DFT results

orthorhombic LaPdGa₂Si in No. 44 by PET-OMat-S (machine-learned potential) -> volume 19.3 Å^3/atom
tetragonal Mn₂AlGe in No. 107 by PBEsol -> volume 13.2 Å^3/atom
magnesiocoulsonite (MgV₂O₄), biaxial ε_∥ = +3%, (001) plane by r²SCAN+D3(BJ)-ATM (remark: not the ground state) -> volume 10.5 Å^3/atom [experiment: unstrained MgV2O4 (Fd-3m): volume = 10.66 Å³/atom (diffraction)]
rhombohedral CdInPSe in No. 160 by rev-vdW-DF2 -> volume 28.0 Å^3/atom
HgTlF6 in P-1 by BEEF-vdW -> volume 17.2 Å^3/atom
cubic ordered AlW₀.₅Mo₀.₅ in No. 225 by PBEsol -> volume 14.9 Å^3/atom
Cu2GaFeTe4 in I-4 by r2SCAN -> volume 26.8 Å^3/atom
tetragonal Ir₃Ga₂Al in No. 123 by LDA -> volume 13.5 Å^3/atom
cubic CoSb₃ in No. 204 by LDA -> volume 22.5 Å^3/atom [experiment: volume = 23.69 Å³/atom (diffraction)]
rhombohedral SrAlInSnO₆ in No. 146, biaxial ε_∥ = +1%, (112̄0) plane by r2SCAN -> volume 14.6 Å^3/atom
tetragonal SrCuGe₂Si in No. 107 by PBEsol -> volume 18.7 Å^3/atom
monoclinic InGaS₂Se in No. 8, biaxial ε_∥ = +1.5%, (001) plane by r²SCAN+SOC -> volume 25.7 Å^3/atom
trigonal K₃ClI₂ in No. 164 by HSE06 -> volume 40.7 Å^3/atom
tetragonal K₂MnF₂Cl₄ in No. 139 by MACE-MPA-0 (machine-learned potential) -> volume 25.1 Å^3/atom
In4AlP4Bi in Imm2 by PBEsol -> volume 26.4 Å^3/atom
rhombohedral Ti₂WAl₃ in No. 166 by optB86b-vdW -> volume 16.2 Å^3/atom